DFT results

With DFT-r2SCAN, we obtain for PtCo4V2GeSi4 [I4mm] (remark: doubtful: it includes the strain energy of another functional's geometry) an E_form of -0.36 eV atom⁻¹. Experimentally, Ga2Pu (P6/mmm) has a formation enthalpy of -189.9 kJ/mol (solution calorimetry). Calculations on Ga2Pu [P6/mmm] with rev-vdW-DF2 (remark: doubtful: it includes the strain energy of another functional's geometry) yield an E_form of -0.48 eV atom⁻¹.